Task: estimate the r2SCAN result for SrZr(BO$_{3}$)$_{2}$ in #176.
Answer: high-frequency dielectric constant ε$_{∞}$ (r2SCAN) 3.20

Q: What does r2SCAN give for high-pressure clinoenstatite (MgSiO3) in C2/c?
A: The high-frequency dielectric constant ε$_{∞}$ (r2SCAN) is 2.78.
Experiment gives MgSiO3 (Pbca) an electronic permittivity of 2.66 (along c, 60 K, polarised infrared reflectance).

Q: What does r2SCAN give for CsBiSe$_{2}$ in #166?
A: The high-frequency dielectric constant ε$_{∞}$ (r2SCAN) is 8.12.

Task: estimate the r2SCAN result for calcium metaborate in #14.
Answer: high-frequency dielectric constant ε$_{∞}$ (r2SCAN) 3.02

Task: estimate the r2SCAN result for K$_{3}$SnTe$_{3}$ in #12.
Answer: high-frequency dielectric constant ε$_{∞}$ (r2SCAN) 4.96

Q: What does r2SCAN give for ZnBe$_{2}$Si$_{3}$N$_{6}$ in #8?
A: The high-frequency dielectric constant ε$_{∞}$ (r2SCAN) is 4.51.

Q: What does r2SCAN give for CaNbO2N in Pmc21?
A: The high-frequency dielectric constant ε$_{∞}$ (r2SCAN) is 6.31.

Q: What does r2SCAN give for barium carbide in #65?
A: The high-frequency dielectric constant ε$_{∞}$ (r2SCAN) is 4.26.

Q: What does r2SCAN give for ZnAl2Se4 in P-42c?
A: The high-frequency dielectric constant ε$_{∞}$ (r2SCAN) is 4.41.

Task: estimate the r2SCAN result for Zn$_{2}$Ti$_{3}$O$_{8}$ in #4.
Answer: high-frequency dielectric constant ε$_{∞}$ (r2SCAN) 3.57

Task: estimate the r2SCAN result for beta-cristobalite AlPO4 in F-43m.
Answer: high-frequency dielectric constant ε$_{∞}$ (r2SCAN) 1.95
Measurements on AlPO4 (P3221) find an electronic permittivity of 2.35 (along c, optical value quoted from Weber's handbook).

Task: estimate the r2SCAN result for bismuth oxide in #84.
Answer: high-frequency dielectric constant ε$_{∞}$ (r2SCAN) 5.68

Task: estimate the r2SCAN result for rock-salt beryllium oxide.
Answer: high-frequency dielectric constant ε$_{∞}$ (r2SCAN) 3.46
Measurements on BeO (P63mc) find an electronic permittivity of 2.9 (from n squared).

Task: estimate the r2SCAN result for Sb$_{2}$TeSe$_{2}$ in #160.
Answer: high-frequency dielectric constant ε$_{∞}$ (r2SCAN) 25.70

Q: What does r2SCAN give for CuCd$_{4}$O(OH)$_{3}$Cl$_{4}$ in #156?
A: The high-frequency dielectric constant ε$_{∞}$ (r2SCAN) is 4.00.

Q: What does r2SCAN give for Rb$_{3}$MnGa$_{2}$O$_{6}$(OH)$_{4}$ in #3?
A: The high-frequency dielectric constant ε$_{∞}$ (r2SCAN) is 2.69.